First-principles data

1T-S$_{2}$Ti (P$\bar{3}$m1) | GGA-PBE | a-axis length: 3.417 Å | unit cell dimension c: 6.589 Å; vs experimental value: a = 3.407, c = 5.696 Å
A15 GeV$_{3}$ (Pm$\bar{3}$n) | HSE | E$_{form}$: -0.5 eV/atom; vs experimental value: formation enthalpy = -141.2 kJ/mol (cubic, 298 K)
IrSb$_{3}$ (Im$\bar{3}$), structure from r2SCAN relaxation | r²SCAN with independent particles and HSE06's gap, where absorption reaches 1 per μm | computed optical band gap: 0.78 eV
CaH$_{2}$O$_{2}$ (P$\bar{3}$m1) | PET-OMAD, harmonic, on a structure that the potential relaxed and DFT didn't (remark: without LO-TO splitting) | maximum zone-center phonon frequency (no LO-TO splitting): 3665 cm^-1; vs experimental value: highest zone-centre phonon = 3640 cm⁻¹ (portlandite, powder, FTIR transmittance in KBr pellet)
Al$_{2}$Li$_{3}$ (R$\bar{3}$m) | SCAN | average volume per atom: 16 A^3/atom
cubic CrN | HSE | average volume per atom: 9 A^3/atom; vs experimental value: volume = 8.92 Å³/atom (diffraction)
Zr3Al (Pm-3m) | BLYP | magnetization M: 0.0 Bohr magnetons per atom
C40 Si$_{2}$Ta | MS2 | average volume per atom: 14 A^3/atom; vs experimental value: volume = 14.47 Å³/atom (diffraction)
B1 CaTe | vdW-DF-cx | bulk modulus K: 40 GPa; vs experimental value: bulk modulus = 42 GPa (rock-salt)
sulvanite Cu3NbSe4 (P-43m) | r²SCAN0 | average volume per atom: 23 A^3/atom
KF (Fm-3m) | r²SCAN | static dielectric constant: 5; vs experimental value: static permittivity = 5.5 (table mostly at 300 K)
argyrodite-type Ag$_{7}$AsS$_{6}$ | vdW-DF2 | E$_{form}$: -0.1 eV/atom; vs experimental value: formation enthalpy = -201 kJ/mol (by electromotive force measurements)
B19 TiPd (Pmma) | revPBE+D3 | average volume per atom: 15 A^3/atom; vs experimental value: TiPd (Pm-3m): volume = 16.08 Å³/atom (diffraction)
antifluorite K$_{2}$Se (Fm$\bar{3}$m) | GGA-PBE | average volume per atom: 39 A^3/atom; vs experimental value: volume = 37.69 Å³/atom (diffraction)
Sn$_{3}$Zr$_{5}$ (P6$_{3}$/mcm) | revPBE | E$_{form}$: -0.5 eV/atom; vs experimental value: formation enthalpy = -569.6 kJ/mol (direct synthesis calorimetry)
EuIrGe3 (I4mm) | r²SCANh | μ$_{spin}$(Eu): 6.84 Bohr magnetons
Pb2VO2(SeO3)2Cl (P21) | r²SCAN0 | average volume per atom: 16 A^3/atom; vs experimental value: volume = 15.75 Å³/atom (293 K, diffraction)
YbAs (Fm-3m) | PBE0 | magnetization M: 0.0 Bohr magnetons per atom
NbSe$_{3}$ (P2$_{1}$/m) | revPBE+D3 | E$_{form}$: -0.7 eV/atom
BaN$_{6}$ (P2$_{1}$/m) | HSE | a-axis length: 5.477 Å | length of lattice vector b: 4.400 Å | unit cell dimension c: 9.707 Å | β: 99.12 deg; vs experimental value: a = 5.448, b = 4.399, c = 9.613 Å (single crystal, single-crystal X-ray diffraction, on the paper's own axes)
θ-Al$_{2}$Cu (I4/mcm) | OFR2 | a-axis length: 6.014 Å | unit cell dimension c: 4.759 Å; vs experimental value: a = 6.06 Å (C16)
1T-HfTe2 (P-3m1) | r²SCAN | a-axis length: 4.003 Å | unit cell dimension c: 6.999 Å; vs experimental value: a = 3.95, c = 6.69 Å (1T)
bcc Li | GGA-PBE | bulk modulus K: 14 GPa; vs experimental value: bulk modulus = 11.5 GPa (compressibility)
antifluorite Li2Te (Fm-3m) | r²SCAN | computed energy gap: 2.9 eV